With DFT-PBE, we obtain for monoclinic Mn2Hf3Ta2O13 in Cm an E_f of -2.8 eV/atom.
With r2SCAN+rVV10, we obtain for cubic CsNa2P in Fm-3m an E_f of -0.3 eV/atom.
With r2SCAN+rVV10, we obtain for monoclinic diarsenic tritelluride an E_f of 0.0 eV/atom. In experiments on As2Te3 (C2/m), the formation enthalpy is -37.7 kJ/mol (monoclinic, 298.15 K).
With r2SCAN+rVV10, we obtain for TiTa4MoSn2 in P-4m2 an E_f of -0.1 eV/atom.
Calculations on orthorhombic Cr5F12 in C222 with r2SCAN+U yield an E_f of -2.8 eV/atom.
With DFT-r2SCAN, we obtain for tetragonal YbNi4P2 in P42/mnm an E_f of -0.8 eV/atom.
With DFT-PBE, we obtain for WC-type chromium monocarbide (ISPIN = 1) an E_f of 0.0 eV/atom.
Calculations on orthorhombic Sr2Ga3 in Cmcm with DFT-r2SCAN yield an E_f of -0.6 eV/atom.
Calculations on MnO in Pmn21 with DFT-r2SCAN yield an E_f of -1.9 eV/atom. Measurements on MnO (Fm-3m) find a formation enthalpy of -385.2 kJ/mol (powder, tabulated thermochemical value).
With r2SCAN+rVV10, we obtain for rhombohedral Tl3SbSe3 in R3m an E_f of -0.4 eV/atom.
With DFT-r2SCAN, we obtain for BaIr2B2C in I4/mmm an E_f of -0.2 eV/atom.
With r2SCAN+U, we obtain for orthorhombic ZnAlCrO4 in Imma an E_f of -2.6 eV/atom.
Calculations on rhombohedral CrTeO3F3 in R3 with r2SCAN+U yield an E_f of -1.9 eV/atom.
Calculations on trigonal Pd3Tl3S2 in P-3m1 with DFT-r2SCAN yield an E_f of -0.3 eV/atom.
With DFT-HSE06, we obtain for tetragonal K2TlInTe4 in I-4 an E_f of -0.7 eV/atom.
Calculations on tetragonal Ba5Zn2ON4 in I4/mmm with DFT-r2SCAN yield an E_f of -1.0 eV/atom.